Calculated properties

Compound & Space group & lab value & Functional & Computed band gap [eV] \\
\hline
defect chalcopyrite CdGa2S4 & I-4 & band gap = 3.44 eV & r2SCAN0 & 4.33 \\
defect chalcopyrite In$_2$HgSe$_4$ & - & band gap = 1.58 eV (experimental column of Table 2) & RPBE & 0.76 \\